Cs1 Na2 Sb1 Se4 [I-42m, no. 121]
functional: r2SCAN+rVV10
E_f: -0.9 eV/atom

N3 Ni1 Si2 [Cmc21, no. 36]
functional: r2SCAN
maximum local moment m_max: 0.90 Bohr magnetons
magnetic polarization J: 0.20 T
ferromagnetic stabilization energy relative to the lowest competing magnetic order: 3 meV per magnetic atom

In1 Te3 V1 [P21/m, no. 11]
functional: r2SCAN+rVV10
E_f: -0.5 eV/atom

Co1 Fe5 Ga1 Ge1 [Pmm2, no. 25]
functional: r2SCAN
net spin moment: 1.8 Bohr magnetons per atom

N5 Ti3 V2 [P63/mmc, no. 194]
functional: PBEsol
E_f: -1.6 eV/atom

Sc2Bi [P4/nmm]
functional: r2SCAN+rVV10
modulus of rigidity: 41.5 GPa
modulus of elasticity: 104 GPa

ilmenite-type potassium metaantimonate
functional: r2SCAN+rVV10
atomic volume: 15 A^3/atom
experimental value: volume = 15.11 Å³/atom (diffraction)

Mg5 Ni2 O8 Ru1 [I4/mmm, no. 139]
functional: r2SCAN
mass per unit volume: 5.21 g/cm^3
atomization energy per atom: 5.10 eV/atom

silver indium sulfide [R3m, no. 160], (10-17) face
functional: r2SCAN
surface energy per unit area: 0.4 J m⁻²

Sc5C3As [Pbam]
functional: r2SCAN
atomic volume: 16 A^3/atom

Mn2MoO4 [Fd-3m]
functional: r2SCAN+U
maximum local moment m_max: 4.21 Bohr magnetons
magnetic polarization J: 1.10 T
ferromagnetic stabilization energy relative to the lowest competing magnetic order: -69 meV per magnetic atom

As4 Hg2 Si1 Sn1 [I-4, no. 82], (121) face
functional: r2SCAN+rVV10
surface energy per unit area: 0.7 J m⁻²

Ba2 O3 Sr1 [Immm, no. 71]
functional: the learned potential PET-MAD, at its own relaxed structure and not DFT's
MLIP-relaxed volume: 19.87 A^3/atom
ML-potential energy of formation for structures optimised with the same potential: -2.842 eV/atom
energy relative to competing phases from a machine-learning potential at its own optimized geometries: 18 meV atom⁻¹

magnesium telluride [R3m, no. 160]
functional: r2SCAN+rVV10
mass per unit volume: 4.38 g/cm^3
signed distance to the hull of all other phases (positive above): 141 meV atom⁻¹
atomization energy per atom: 3.05 eV/atom
experimental value: MgTe (phase not stated): cohesive energy = 2.86 eV per atom (heats of formation); MgTe (wurtzite, P63mc): density = 3.85 g/cm³

O7 Ru2 W1 [P21/c, no. 14]
functional: r2SCAN+rVV10
atomic volume: 11 A^3/atom

Ni1 Sb5 V3 [P-1, no. 2]
functional: r2SCAN+rVV10
net spin moment: 0.0 Bohr magnetons per atom

Bi1 Ir1 O6 Sc1 [P212121, no. 19]
functional: r2SCAN+rVV10
net spin moment: 0.0 Bohr magnetons per atom

Ga2 Ge3 Ru1 Ti3 [I4mm, no. 107]
functional: r2SCAN
E_f: -0.3 eV/atom

Cu3 Fe1 Ga4 O9 [P-6m2, no. 187]
functional: r2SCAN+U
mass per unit volume: 5.94 g/cm^3
signed distance to the hull of all other phases (positive above): 65 meV atom⁻¹

SrMgPF [P4/nmm]
functional: r2SCAN+rVV10
E_f: -2.3 eV/atom

aluminum selenide [Cc, no. 9], ISPIN = 1
functional: r2SCAN+rVV10
mass per unit volume: 3.90 g/cm^3
atomization energy per atom: 4.11 eV/atom
experimental value: Al2Se3 (monoclinic, Cc): density = 3.91 g/cm³; Al2Se3 (phase not stated): cohesive energy = 3.93 eV per atom (heats of formation)

rutile palladium(II) fluoride
functional: HSE06
E_f: -1.4 eV/atom
experimental value: formation enthalpy = -495 kJ/mol (at 298 K, by solution calorimetry)

LiCaSb [Pnma]
functional: r2SCAN+rVV10
bulk modulus: 40 GPa

CuScO3 [R3c]
functional: r2SCAN
atomic volume: 10 A^3/atom